Calculated properties

At the PET-MAD-S 1.6 (machine-learned potential) level, hcp Sc shows a cell volume per atom of 25.2 Å^3/atom. Experiment gives Sc (P63/mmc) a volume of 25.00 Å³/atom (diffraction).
At the GGA-PBEsol level, ordered W$_{0.5}$Mo$_{0.5}$Ge$_{2}$ (space group P4/mmm, #123) shows a cell volume per atom of 14.9 Å^3/atom.
At the DFT-LDA level, Ga3AlP4 (space group R3m) shows a cell volume per atom of 19.7 Å^3/atom.
At the PET-OMAD-S (machine-learned potential) level, half-Heusler LiInGe (space group F$\bar{4}$3m, #216) shows a cell volume per atom of 20.7 Å^3/atom.